First-principles data

## Ga2Al2C in R-3m
DFT (r2SCAN) results
calculated bandgap: 0.00 eV

## WRu in C2/m
DFT (r2SCAN) results
calculated bandgap: 0.00 eV
lab value: WRu (phase not stated): band gap = 0 eV (a metal, no gap)

## CaY(BO₃)(CO₃) in P2/c
DFT (r2SCAN) results
calculated bandgap: 5.24 eV

## BaMgTaN₃ in Cmcm
hybrid DFT (HSE06) results
calculated bandgap: 2.29 eV

## Ag12PbMg5Ge6Se24 in C2
HSEsol results
calculated bandgap: 1.20 eV

## Y12Ta2WTcO28 in P2
hybrid DFT (HSE06) results
calculated bandgap: 2.77 eV

## KCuZnTiSe3S in Ama2
hybrid DFT (HSE06) results
calculated bandgap: 2.49 eV

## Bi₂Hg₃OF₁₀ in P1
hybrid DFT (HSE06) results
calculated bandgap: 4.28 eV

## Ni₄BiSb₃ in P6̄m2
DFT (r2SCAN) results
calculated bandgap: 0.00 eV

## NaCuBeSnS₄ in I4̄
r²SCANh results
calculated bandgap: 2.43 eV

## wurtzite beryllium telluride
HSE06 with spin-orbit coupling results
calculated bandgap: 2.58 eV
lab value: BeTe (F-43m): band gap = 2.8 eV (indirect)

## chalcopyrite AgInSe2 in I-42d
r²SCANh results
calculated bandgap: 0.97 eV
lab value: band gap = 1.24 eV (chalcopyrite, direct)

## La₂CeYTi₂O₁₀ in Pm
DFT (r2SCAN) results
calculated bandgap: 0.44 eV

## platinum(IV) sulfide in R3̄m
HSE06+D3 results
calculated bandgap: 1.44 eV
lab value: PtS2 (P-3m1): band gap = 0.95 eV (layer-type structure)

## YRhWO6 in Pna21
hybrid DFT (HSE06) results
calculated bandgap: 2.48 eV

## Zn₂ScTe₄ in P3̄m1
r²SCAN+rVV10 results
calculated bandgap: 0.00 eV

## lead aluminate in Pna2₁
hybrid DFT (HSE06) results
calculated bandgap: 4.74 eV

## BaNb₂MoO₆ in Cmcm, start: HSE06
G0W0@HSE06 with spin-orbit coupling results
calculated bandgap: 2.19 eV

## ordered In₀.₅Ga₀.₅As in P4̄m2
hybrid DFT (HSE06) results
calculated bandgap: 0.74 eV
lab value: In0.5Ga0.5As (alloy, F-43m): band gap = 0.72 eV (polycrystal, 300 K, direct, n = 5e16 to 2.5e18 cm-3, photoconductivity)

## Ta₂WO₈ in Pma2
hybrid DFT (HSE06) results
calculated bandgap: 3.51 eV

## CsDyCdS3 in Cmcm
hybrid DFT (HSE06) results
remark: 4f levels left out
calculated bandgap: 3.73 eV

## AgPaO₃ in Pnma
hybrid DFT (HSE06) results
calculated bandgap: 3.65 eV

## NaZn5S5I in Pca21
r²SCANh results
calculated bandgap: 3.54 eV

## BaV₂O₅(SeO₃) in Pnma
DD-RSH-CAM with spin-orbit coupling results
calculated bandgap: 4.65 eV
lab value: band gap = 2.13 eV (powder, UV-vis diffuse reflectance)

## SrCa₂GeS₄ in P3₁
DD-r²SCANH with spin-orbit coupling results
calculated bandgap: 2.16 eV

## MgBeAl₂Si₂N₆ in P1
hybrid DFT (HSE06) results
calculated bandgap: 5.95 eV

## Rb₃W₂O₈ in P2/c
hybrid DFT (HSE06) results
calculated bandgap: 2.54 eV

## Na₃Lu₅Ag₂O₁₀ in R3̄m
hybrid DFT (HSE06) results
calculated bandgap: 4.05 eV

## Li₂ScSiN₃ in C2/m
DFT (r2SCAN) results
calculated bandgap: 2.61 eV

## tellurium(VI) oxide in P6₃/mmc
hybrid DFT (HSE06) results
calculated bandgap: 2.27 eV
lab value: TeO3 (VF3-type rhombohedral (phase I, beta-TeO3), R-3c): band gap = 3.25 eV (powder)

## ordered In₀.₂₅Al₀.₇₅Sb in I4̄2m
hybrid DFT (HSE06) results
calculated bandgap: 1.60 eV

## Sn₃Ta₂O₈ in C2/c
hybrid DFT (HSE06) results
calculated bandgap: 2.85 eV